According to DD-RSH-CAM, β-SbO2 (space group C2/c, #15) has a calculated lowest direct band-gap energy E_dir of 4.234 eV. In experiments on SbO2 (Pna21), the band gap is 3.26 eV (powder, UV-vis absorption at room temperature).

At the PBEsol+D3(BJ) level, Mg3ZnSe4 (space group R-3m, #166) shows a calculated lowest direct band-gap energy E_dir of 1.422 eV.